Q: What does PBEsol give for cubic Laves phase Ni$_{2}$Ca?
A: The resistivity at 300 K is 23.4 μΩ cm.

Task: estimate the PBEsol result for TaZrB$_{2}$ in P4/mmm.
Answer: resistivity at 300 K 6.2 μΩ cm

Q: What does r2SCAN give for VTaN in P4/nmm?
A: The resistivity at 300 K is 14.6 μΩ cm.

Q: What does r2SCAN give for tantalum in Im-3m (-0.5% biaxial strain in the (001) plane)?
A: The resistivity at 300 K is 14.1 μΩ cm.
In experiments on unstrained Ta (Im-3m), the resistivity is 12.3 μΩ cm (298 K, electrical conductivity).

Q: What does PBEsol give for face-centered cubic platinum (at 3 GPa)?
A: The resistivity at 300 K is 7.8 μΩ cm.
In experiments on Pt (Fm-3m) at ambient pressure, the resistivity is 9.83 μΩ cm (annealed).

Q: What does PBEsol give for TaWCSi in P3m1 (remark: doubtful)?
A: The resistivity at 300 K is 70.4 μΩ cm.

Task: estimate the PBEsol result for CrB-type calcium monosilicide in Cmcm.
Answer: resistivity at 300 K 32.2 μΩ cm
Experiment gives CaSi (Cmcm) a resistivity of 61.8 μΩ cm (CrB type, 300 K, four-point van der Pauw).

Q: What does r2SCAN give for TiZrN2 in P-6m2 (on the lattice of HfZrN2)?
A: The resistivity at 300 K is 37.1 μΩ cm.